Task: estimate the DFT (r2SCAN) result for YAlGa2N4 in I-4 (+1.6% uniaxial strain along [001]).
Answer: m$_h$* (harmonic average over directions) 1.808 m_0, strain-induced change in total energy 0.848 meV atom⁻¹ and uniaxial stress (+ tensile, − compressive) 1.429 GPa

Q: What does PET-MAD-S 1.6 (machine-learned potential) give for Mo$_2$NbSi$_6$ in C2/m?
A: The Hill-averaged shear modulus G$_H$ is 156.7 GPa and the Young's modulus E in the Hill approximation is 361.0 GPa.

Task: estimate the Tersoff (force field) result for Ge$_3$Si in P3m1 (+0.75% (0001) biaxial strain).
Answer: average volume per atom 22.2 Å^3/atom

Q: What does DFT-PBE give for MoNi in P4/mmm?
A: The density of electronic states g(E) within roughly 0.2 eV on either side of the Fermi level is 1.098 states/eV per atom, the Fermi-surface average of v$_F$ is 3.905 10⁵ m/s, the Hill-averaged shear modulus G$_H$ is 90.26 GPa and the Young's modulus E in the Hill approximation is 240.2 GPa.

Task: estimate the DFT-PBEsol result for HfZrTi2O8 in C222 (+0.75% biaxial strain in the (001) plane).
Answer: cell parameter a 5.532 Å, unit-cell parameter b 10.16 Å, unit-cell parameter c 5.442 Å, crystallographic density D$_x$ 5.357 g/cm^3, mean nearest-neighbor separation 1.983 Å and minimum first-shell distance around Ti 1.974 Å

Q: What does MACE-MPA-0 (machine-learned potential) give for Ca$_4$As$_2$Se in P$\bar{6}$m2 (remark: without LO-TO splitting)?
A: The highest phonon wavenumber at q = 0 (without LO–TO splitting) is 301 cm-1.

Task: estimate the DFT-PBEsol result for AlScBi$_2$O$_6$ in P4/mmm.
Answer: average electron effective mass 0.16 m_0

Task: estimate the DFT (r2SCAN) result for CoAl$_3$ in Pm$\bar{3}$m (remark: doubtful).
Answer: Fermi-surface average of v$_F$ 5.816 10⁵ m/s

Task: estimate the DFT-PBEsol result for Zr$_2$ZnMgO$_6$ in Cm.
Answer: average volume per atom 10.9 Å^3/atom

Task: estimate the DFT-PBEsol result for Hf$_2$InKSe$_6$ in Amm2.
Answer: density of electronic states g(E) within roughly 0.2 eV on either side of the Fermi level 0.221 states/eV per atom

Q: What does LAK give for GaScN$_2$ in P3m1?
A: The average volume per atom is 13.4 Å^3/atom.

Task: estimate the DFT (r2SCAN) result for 8H-zinc sulphide (under biaxial strain of +2.4% in the (0001) plane, other dimensions fixed).
Answer: m$_h$* (harmonic average over directions) 0.409 m_0, strain-induced change in total energy 12.44 meV atom⁻¹ and half-trace of the in-plane stress tensor (compression negative) 4.142 GPa
Experiment gives unstrained ZnS (phase not stated) a hole mass of 0.58 m_e.

Task: estimate the MACE-MPA-0 (machine-learned potential) result for rock-salt TiN in Fm-3m (+3% biaxial strain in the (110) plane, other dimensions held).
Answer: strain-induced change in total energy 29.64 meV atom⁻¹ and half-trace of the in-plane stress tensor (compression negative) 15.72 GPa

Task: estimate the PET-MAD-S 1.6 (machine-learned potential) result for NaCl-type scandium phosphide.
Answer: average volume per atom 18.9 Å^3/atom
Experiment gives it a volume of 18.74 Å³/atom (diffraction).

Q: What does DFT (r2SCAN) give for PtSi (platinum silicide) in P6$_3$/mmc?
A: The enthalpy of formation is -0.59 eV per atom.
In the lab, PtSi (Pnma) shows a formation enthalpy of -120 kJ/mol (298.15 K).

Task: estimate the SevenNet-l3i5 (machine-learned potential) result for AlTiSc$_2$O$_6$ in Fm$\bar{3}$m.
Answer: enthalpy of formation -2.76 eV per atom

Q: What does PET-OMat-S+D3(BJ) (machine-learned potential) give for CrIrK$_6$F$_{12}$ in R$\bar{3}$m (pressure: 4 GPa)?
A: The average volume per atom is 16.2 Å^3/atom.

Q: What does DFT (r2SCAN) give for Pt2Si in P-62m (+2.4% uniaxial strain along [0001])?
A: The average Poisson strain is -0.838 %.

Task: estimate the AM05 result for AlGa$_3$In$_4$N$_8$ in Pm.
Answer: average volume per atom 13.5 Å^3/atom

Task: estimate the PBE+D3 result for BiSb (bismuth antimonide) in Fm$\bar{3}$m (remark: doubtful).
Answer: density of electronic states g(E) within roughly 0.2 eV on either side of the Fermi level 0.199 states/eV per atom and relative energy vs. the R3m polymorph 51.95 meV atom⁻¹

Q: What does SevenNet-l3i5 (machine-learned potential) give for OsSbS in P2$_1$/c (+4.5% uniaxial deformation along [100])?
A: The strain-induced change in total energy is 12.69 meV atom⁻¹ and the uniaxial stress (+ tensile, − compressive) is 4.753 GPa.

Task: estimate the GFN1-xTB (tight binding) result for GaB3N2As2 in R3m.
Answer: average volume per atom 11.3 Å^3/atom

Q: What does SevenNet-l3i5 (machine-learned potential) give for Al$_2$YLaO$_6$ in I$\bar{4}$2m?
A: The frequency of the lowest Γ-point optical mode (negative values denote imaginary frequencies) is -129.6 cm-1.

Task: estimate the DFT (r2SCAN) result for Mn3FePd3Ni in Imm2 (+3% uniaxial strain along [100], other dimensions held) (remark: not the ground state).
Answer: net magnetic moment μ 2.16 Bohr magnetons per atom